First-principles data

| crystal | symmetry | system | theory | remark | result | measured |
|---|---|---|---|---|---|---|
| Sr2Ca2P2S | I4/mmm | - | GGA-PBEsol | doubtful | average ε∞ 8.863; n_avg (long-wavelength limit, mean over directions) 2.977 | - |
| tetragonal Cs2 Mg1 Pb1 Se4 | I-42m | - | GGA-PBEsol | doubtful | average ε∞ 6.021; n_avg (long-wavelength limit, mean over directions) 2.454 | - |
| tetragonal Be1 S5 Zn4 | I-4m2 | (001) biaxial strain, ε∥ = +2.4%, ε⊥ = 0 | r2SCAN+D3(BJ) | - | average ε∞ 5.321; n_avg (long-wavelength limit, mean over directions) 2.307; optical birefringence (extraordinary minus ordinary) -0.005 | - |
| orthorhombic As3 Mg2 P1 | Cmc2_1 | - | r2SCAN+D4 | doubtful | average ε∞ 9.805; n_avg (long-wavelength limit, mean over directions) 3.131 | - |
| monoclinic sodium potassium niobate | Pm | (001) biaxial strain, ε∥ = -2.25%, ε⊥ = 0 | r2SCAN+D3(BJ) | - | average ε∞ 4.888; n_avg (long-wavelength limit, mean over directions) 2.211 | Na0.5K0.5NbO3 (alloy, Amm2): refractive index = 2.247 (film, at 670 nm, in the basal plane, 298 K, waveguide refractometry); unstrained KNaNb2O6 (alloy, Amm2): electronic permittivity = 4.8 (99% dense, 295 K, oscillator fit to infrared reflectivity and THz spectra) |
| monoclinic Ba2 Nb1 O7 Ta1 | Cm | - | GGA-PBEsol | - | average ε∞ 3.281; n_avg (long-wavelength limit, mean over directions) 1.811 | - |
| trigonal Br6 Cs1 Sb1 Zn1 | P312 | - | GGA-PBEsol | - | average ε∞ 3.736; n_avg (long-wavelength limit, mean over directions) 1.933; optical birefringence (extraordinary minus ordinary) -0.292 | - |
| orthorhombic Mg3 O5 Sr2 | Immm | - | GGA-PBEsol | - | average ε∞ 3.810; n_avg (long-wavelength limit, mean over directions) 1.952 | - |